DFT results

Calculations on rhombohedral ordered K₂.₅Li₀.₅Sb in #166 with HSE06 yield a computed band-gap energy of 1.11 eV.
Calculations on tetragonal intermetallic CoPtCuAl₅(110) surface in #99 (10.0 Å thick) with MACE-MPA-0 (machine-learned potential) yield an E_surf of 1.18 J m-2.
Calculations on an Al_V center in rhombohedral barium orthovanadate in #166 (1 out of 4) with PBEsol+U yield a computed largest gap near E_F of 3.254 eV and a computed energy gap between occupied and unoccupied states of 0.189 eV. Measurements on undoped Ba3V2O8 (R-3m) find a band gap of 3.8 eV (powder, diffuse reflectance).
With SCAN+rVV10, we obtain for a Bi_Sr center in tetragonal BaSr₂AlO₄F in #140 (1 out of 8) (remark: doubtful: it includes the strain energy of another functional's geometry) a substitution energy of 6.79 eV.
With PBEsol, we obtain for Ta substituting for Nb (next to 2 Mo, 4 Nb and 2 W) in Nb2WMo4 in Fmm2 (25% Ta) an electronic density of states near the Fermi level (within about 0.4 eV) of 0.588 states/eV per atom.
Calculations on a Vac_Ge× center in tetragonal strontium rhodium iridium germanide (SrRhIrGe₂) in #119 (relative to the pure elements, supercell of 25 atoms) with HSE06 (remark: doubtful: it includes the strain energy of another functional's geometry) yield a formation energy E_f of 3.34 eV.
Calculations on the (112̄0) surface of hexagonal cesium zinc arsenide (CsZnAs) in #187 (10.6 Å thick) with vdW-DF3-opt1 (remark: doubtful: it includes the strain energy of another functional's geometry) yield an E_surf of 0.42 J m-2.
With PBEsol, we obtain for tetragonal Fe₈Co₂Pd₄CuNi in #139 an atomic volume of 12.1 A^3/atom.
With B3LYP, we obtain for monoclinic cadmium tin sulfide (CdSn₅S₆) in #12 a computed band-gap energy of 1.14 eV.
With HSE06, we obtain for a P_S center in tetragonal magnesium copper gallium sulfide (Mg₂CuGaS₄) in #121 (1 out of 16) a substitution energy of 2.59 eV.
Calculations on orthorhombic intermetallic TaNb₁₁ in #71 with r2SCAN yield an a of 4.665 Å, a b of 9.331 Å, a lattice constant c of 9.940 Å, a mass per unit volume of 9.232 g/cm3, a ⟨d_NN⟩ of 2.848 Å and a smallest interatomic separation of 2.841 Å.
Calculations on cubic strontium hexafluorozirconate in #225 with SevenNet-0+D3(BJ) (machine-learned potential) yield an atomic volume of 21.9 A^3/atom.
With r2SCAN, we obtain for a Co_Ga center in hexagonal titanium gallium nitride (Ti₂GaN) in #194 (1 out of 8) a substitution energy of 1.70 eV.
With PBEsol, we obtain for Ti15Te11Br in Cm an electronic density of states near the Fermi level (within about 0.4 eV) of 0.794 states/eV per atom.
With sX-LDA, we obtain for an Y_Sr center in tetragonal intermetallic SrMg₆Ag₂ in #123 (1 out of 4) an electronic density of states near the Fermi level (within about 0.4 eV) of 0.413 states/eV per atom.
With rVV10, we obtain for a Pb_In center (site 2 of 7) in trigonal ordered In₀.₈₇₅Ga₀.₁₂₅Se₀.₇₅S₀.₂₅ in #156 (1 out of 21) (remark: doubtful) a substitution energy of 1.08 eV.
Calculations on trigonal ordered Na₀.₅Li₀.₅BeAs(112̄0) surface in #164 (5.7 Å thick) with r2SCAN yield an E_surf of 0.84 J m-2.
Calculations on tetragonal intermetallic FeIr₃Ga₂ in #123 with PBEsol yield an atomic volume of 13.5 A^3/atom.
With HSE06, we obtain for the (001) surface of InGaTe3 in P21/c (16.6 Å film) a conduction band minimum below the vacuum level of 4.11 eV.
With r²SCAN+D3(BJ), we obtain for CdI2-type silicon(IV) sulfide an atomic volume of 18.1 A^3/atom. Experiment gives SiS2 (I-42d) a volume of 21.34 Å³/atom (diffraction).
With r2SCAN, we obtain for tetragonal intermetallic LaIrAuGa₂(100) surface in #129 (4.3 Å thick) an electron work function of 3.18 eV.
With HSE12, we obtain for a C_N× center (next to 6 Zr) in rhombohedral Zr₄NbCN₄ in #166 (supercell of 30 atoms) an electronic density of states near the Fermi level (within about 0.4 eV) of 0.237 states/eV per atom.
With BLYP, we obtain for a Vac_Sr× center in rhombohedral strontium gold aluminum germanide (SrAuAl₄Ge₂) in #166 (relative to the pure elements, supercell of 32 atoms) (remark: doubtful: it includes the strain energy of another functional's geometry) a formation energy E_f of 2.63 eV.
Calculations on CaSbO4 in P-1 with PBEsol yield a formation energy from the elements of -1.94 eV atom⁻¹.
With optPBE-vdW, we obtain for cubic lanthanum chromium chloride (LaCrCl₆) in #225 (remark: doubtful) an effective mass of electrons of 0.81 m0.
Calculations on a Pd_Si center (9-fold site) in orthorhombic pentaniobium trisilicide in #69 (1 out of 12) with rMS-RPBEl yield an electronic density of states near the Fermi level (within about 0.4 eV) of 0.403 states/eV per atom.
With LDA, we obtain for CoNi2CuAl4 in R-3m an electronic density of states near the Fermi level (within about 0.4 eV) of 0.380 states/eV per atom.
With optB88-vdW, we obtain for trigonal Hf₂TiSiC₄(112̄0) surface in #156 (5.1 Å thick) an ionization energy of 3.07 eV.
With r2SCAN, we obtain for bismuth on the aluminum site in 2H-AlCuO2 in P63/mmc (site fraction 1/8) an a of 2.969 Å, a lattice constant c of 11.34 Å, a ⟨d⟩ from the doped site to its 6 NNs of 2.222 Å and a relative change in volume per atom of 9.263 %.
With HSE06, we obtain for a Pb_Si center (site 2 of 2) in tetragonal ordered Sn₀.₂₅Si₀.₂₅Ge₀.₅ in #115 (1 out of 6) a computed largest gap near E_F of 0.424 eV and a computed energy gap between occupied and unoccupied states of 0.424 eV.
Calculations on WMoS3Te in Cm with PET-MAD-S 1.6+D3(BJ) (machine-learned potential) (remark: without LO-TO splitting) yield a highest Γ-point phonon frequency of 410 cm^-1.
With PET-OMat-S (machine-learned potential), we obtain for cubic intermetallic NbNi₂Sn in #225 an atomic volume of 14.8 A^3/atom. Measurements on it find a volume of 14.58 Å³/atom (diffraction).